{"compound": "Mn1 Pr1 Si1", "space_group": "P4/nmm, #129", "method": "EV93", "density of states N(E) averaged over approximately EF ± 0.2 eV [states/eV per atom]": 1.337, "spin polarisation in the vicinity of the Fermi level [%]": 60.27, "maximum local spin moment [μB]": 2.017, "experimental value": "Mn1 Pr1 Si1 (Pmmn): ordered moment 2.86 μB (for Mn, 2 K, neutron powder diffraction)"}
{"compound": "KScPo2", "space_group": "P63/mmc", "method": "GGA-PBEsol", "formation enthalpy [eV per atom]": -0.98}
{"compound": "Pb7C3", "space_group": "Imm2", "method": "DFT-LDA", "atomic volume [A^3/atom]": 23.7}
{"compound": "Ge1 Y5", "space_group": "C2/m, #12", "method": "HSEsol", "remark": "doubtful: the average over energy may be far from the value at the Fermi level itself, and can even change the other way", "density of states N(E) averaged over approximately EF ± 0.2 eV [states/eV per atom]": 1.105}
{"compound": "MgHgS2", "space_group": "P3m1", "method": "GGA-PBEsol", "conduction-band effective mass [mₑ]": 0.10}
{"compound": "Al1 La1 S6 Sb2", "space_group": "R3m, #160", "method": "SCAN", "conduction-band effective mass [mₑ]": 0.38}
{"compound": "Au4 Zr1", "space_group": "I4/m, #87", "method": "r2SCAN meta-GGA", "remark": "without LO-TO splitting", "highest optical phonon frequency at Γ [cm^-1]": 171}
{"compound": "Nb3 S8 Se1", "space_group": "C2/m, #12", "method": "r2SCAN+D3(BJ)", "lattice parameter a [Å]": 11.48, "unit-cell edge length b [Å]": 7.016, "length of lattice vector c [Å]": 5.940, "ρ [g/cm³]": 4.265, "mean nearest-neighbour distance [Å]": 2.441, "angle between the a and c axes of the conventional cell [degrees]": 90.17}
{"compound": "Ca1 O6 Pb2 Pt1", "space_group": "Cmmm, #65", "system": "+4.5% axial strain along [100] at fixed cross-section", "method": "GGA-PBEsol", "lowest optical phonon frequency at Γ (imaginary shown as negative) [cm^-1]": 33.00}
{"compound": "As3 Sb1 Sn2 Zn2", "space_group": "C2, #5", "system": "ε_biax = -2.4% in the (001) plane", "method": "PET-MAD-S 1.6 (machine-learned potential)", "energy relative to the unstrained structure [meV atom⁻¹]": 9.860, "mean biaxial stress (tension positive) [GPa]": -2.506}
{"compound": "CdHg3Te4", "space_group": "I-42m", "system": "at 3 GPa", "method": "BEEF-vdW", "remark": "without LO-TO splitting", "highest optical phonon frequency at Γ [cm^-1]": 155}
{"compound": "Sn2S3Te", "space_group": "P-3m1", "system": "-0.5% biaxial strain in the (0001) plane", "method": "rVV10", "remark": "without LO-TO splitting", "highest optical phonon frequency at Γ [cm^-1]": 281}
{"compound": "O6 Pb1 Sr1 W1", "space_group": "P312, #149", "method": "GGA-PBEsol", "orientationally averaged effective hole mass (harmonic average) [mₑ]": 4.500, "shear modulus (VRH average) [GPa]": 31.05, "E_VRH [GPa]": 82.81, "stiffness matrix element C11 [GPa]": 178.3, "stiffness matrix element C12 [GPa]": 109.9}
{"compound": "Fe1 Pd5 V2", "space_group": "I4/mmm, #139", "method": "SevenNet-0 (machine-learned potential)", "shear modulus (VRH average) [GPa]": 42.41, "E_VRH [GPa]": 117.2, "stiffness matrix element C11 [GPa]": 190.0, "stiffness matrix element C12 [GPa]": 172.4, "stiffness matrix element C13 [GPa]": 128.3, "stiffness matrix element C33 [GPa]": 243.9}
{"compound": "Cu4 Pb1 S6 Sn1", "space_group": "Cm, #8", "method": "GGA-PBEsol", "remark": "without LO-TO splitting", "highest optical phonon frequency at Γ [cm^-1]": 325}
{"compound": "Ba1 Cu1 Sn3", "space_group": "I4mm, #107", "system": "ε_biax = +1% in the (100) plane", "method": "GGA-PBEsol", "remark": "without LO-TO splitting", "highest optical phonon frequency at Γ [cm^-1]": 172}
{"compound": "Ta1 Ti1 W6", "space_group": "Cmmm, #65", "method": "PBEsol+DMFT", "maximum PM-phase persistent d-shell moment [μB]": 0.081, "maximum instantaneous local moment of a d shell [μB]": 1.581, "quasiparticle mass enhancement factor m*/mb": 1.020}
{"compound": "Rh2O3(II)-type Ga2O3", "system": "under uniaxial strain of -1% in the [001] direction", "method": "MACE-MPA-0 (machine-learned potential)", "lowest optical phonon frequency at Γ (imaginary shown as negative) [cm^-1]": 132.9}
{"compound": "Ca4 H1 I1 N2", "space_group": "R-3m, #166", "method": "optB88-vdW", "formation enthalpy [eV per atom]": -1.27}
{"compound": "GaAlSb2", "space_group": "P-4m2", "method": "GGA-PBEsol", "atomic volume [A^3/atom]": 29.0}
{"compound": "Mg1 N1 Rh1", "space_group": "P4/mmm, #123", "method": "optB86b-vdW", "atomic volume [A^3/atom]": 12.2}
{"compound": "Ir1 Pt1 Rh1 Ti1", "space_group": "Pmmm, #47", "system": "+3% axial strain along [100] at fixed cross-section", "method": "DFT-LDA", "density of states N(E) averaged over approximately EF ± 0.2 eV [states/eV per atom]": 0.562, "Fermi-surface average of vF [10⁵ m/s]": 4.849}
{"compound": "BaAl2Ga2", "space_group": "I4/mmm", "method": "DFT-LDA", "atomic volume [A^3/atom]": 21.4}
{"compound": "B8 AlAs", "method": "DFT-LDA", "remark": "doubtful: it includes the strain energy of another functional's geometry", "relative energy vs. the sphalerite-type polymorph [meV atom⁻¹]": 183.9}